With LDA, we obtain for AuKSe2 (No. 127) ((100) biaxial strain, ε = -1%) a cell volume per atom of 25 Å^3/atom. As measured, unstrained AuKSe2 (P4/mbm) has a volume of 27.16 Å³/atom (diffraction).

With PET-OMAD-S (machine-learned potential), we obtain for Ni5Zr (No. 65) (+1.6% axial strain in the [010] direction) a lowest zone-center optical phonon frequency (negative if imaginary) of 137.8 cm^-1.

With PBEsol, we obtain for Zn2Be2STe3 (No. 25) a conduction-band effective mass of 0.31 mₑ.

With PBEsol, we obtain for V4WRu (Cmmm) (-2% biaxial strain in the (001) plane) a lowest zone-center optical phonon frequency (negative if imaginary) of 184.1 cm^-1.

With PBEsol, we obtain for Sr3Lu4O9 (R3) a heat of formation of -3.3 eV/atom.

With r2SCAN+rVV10, we obtain for InZn2AgSe4 (No. 121) a heat of formation of -0.6 eV/atom.

With LDA, we obtain for CaCl2 (No. 225) (remark: doubtful: it includes the strain energy of another functional's geometry) a heat of formation of -2.6 eV/atom. In experiments on CaCl2 (Pnnm), the formation enthalpy is -795.7 kJ/mol, or -2.749 eV/atom (298 K, experimental value from the JANAF tables).

Calculations on Cu3In2KP2 (No. 166) (cell parameters taken from KNa2Cu3P2) with r2SCAN+rVV10 yield a DOS within ~0.2 eV of E_F of 0.403 states/eV per atom.

Calculations on Zn2SeTe (No. 156) (pressurized to 0.5 GPa) with HSE06 yield a calculated energy gap of 1.5 eV. When ZnSe0.5Te0.5 (alloy, F-43m) at ambient pressure is measured, the band gap is 2.12 eV.

Calculations on SnTi3C (No. 221) with optB88-vdW yield a DOS within ~0.2 eV of E_F of 1.153 states/eV per atom.

With GFN1-xTB (tight binding), we obtain for c-BAs (remark: without LO-TO splitting) a highest Γ-point phonon frequency of 703 cm^-1. Experiment gives it a highest zone-centre phonon of 697.7 cm⁻¹ (zinc blende, single crystal, Raman spectroscopy).

Calculations on Cd3SSe2 (Imm2) with HSE06 yield a calculated E_g (direct) of 1.674 eV.